Calculated properties

[r2SCAN] BaSb2As2O11 in R-3m (remark: without LO-TO splitting): highest Γ-point phonon frequency = 1061 cm⁻¹
[vdW-DF-cx] intermetallic SrPtAl in P6̄2m: density of states N(E) averaged over approximately E_F ± 0.2 eV = 0.496 states/eV per atom
[WC] ordered Sn₀.₂₅Ge₀.₆₂₅Si₀.₁₂₅ in P3m1: calculated VBM–CBM gap = 0.00 eV
[r2SCAN] ordered Hf₀.₇₅Ti₀.₂₅O₂ in P4̄3m: VRH shear modulus G = 54.32 GPa, polycrystalline Young's modulus (Hill) = 151.8 GPa, elastic modulus C11 = 421.2 GPa, elastic modulus C12 = 160.4 GPa, elastic modulus C44 = 27.39 GPa
[r2SCAN+D3(BJ)] ZrW₃Se₇Te in P3m1: V/N = 22.2 A^3/atom
[r2SCAN] trigonal BaSi2 in P-3m1: elastic modulus C13 = 28.66 GPa, elastic modulus C33 = 85.08 GPa, elastic modulus C44 = 51.06 GPa, polycrystalline Poisson's ratio ν (Hill average) = 0.202, longitudinal sound velocity v_l (polycrystalline) = 5.118 km/s, polycrystalline shear wave velocity = 3.128 km/s; vs experimental value: BaSi2 (Pnma): longitudinal speed of sound 4.1 km/s (measured sound velocity)
[HSE06] ordered Ba₀.₂Ca₀.₈Te in C2/m, -3% (001) biaxial strain: calculated VBM–CBM gap = 1.88 eV
[r2SCAN] CaCuAgSi₂ (calcium copper silver silicide) in I4̄m2: E_form = -0.33 eV atom⁻¹
[r2SCAN+D3(BJ)] NbTa₂MoB₄ (niobium tantalum molybdenum boride) in Amm2: E_form = -0.81 eV atom⁻¹
[HSE12] monoclinic HfO₂, [001] axis strained uniaxially by +1%: calculated minimum direct band gap = 6.233 eV; vs experimental value: unstrained HfO2 (monoclinic, P21/c): smallest direct gap 5.61 eV (powder, 300 K, diffuse reflectance)
[HSE06] TiHfCN in Pmm2: density of states N(E) averaged over approximately E_F ± 0.2 eV = 0.336 states/eV per atom, average electron speed at the Fermi level = 4.029 10⁵ m/s
[PBEsol] rock-salt TiN in Fm-3m, -1.2% biaxial strain in the (111) plane: ρλ perpendicular to the c-axis = 5.807 10⁻¹⁶ Ω m², c-axis resistivity scaling figure of merit (ρ_0λ) = 5.979 10⁻¹⁶ Ω m², E_strain = 4.863 meV/atom, mean in-plane normal stress in the tension-positive convention = -7.310 GPa
[rVV10] Sn₂PtS₄Se₂ in C2/m: lowest Γ-point phonon frequency excluding acoustic modes (imaginary reported as negative) = 51.54 cm⁻¹
[HSE06] YWF₆ (yttrium tungsten fluoride) in Fm3̄m: E_form = -2.86 eV atom⁻¹
[rVV10] rhombohedral As₂Te₃, -4.5% [0001] uniaxial strain, lateral dimensions fixed: lowest Γ-point phonon frequency excluding acoustic modes (imaginary reported as negative) = -44.64 cm⁻¹
[r2SCAN] YRhCoP₂ (yttrium rhodium cobalt phosphide) in I4̄m2 (remark: not the ground state): density of states N(E) averaged over approximately E_F ± 0.2 eV = 0.338 states/eV per atom, spin polarization P close to the Fermi level = 5.31 %, largest on-site spin moment = 1.206 Bohr magnetons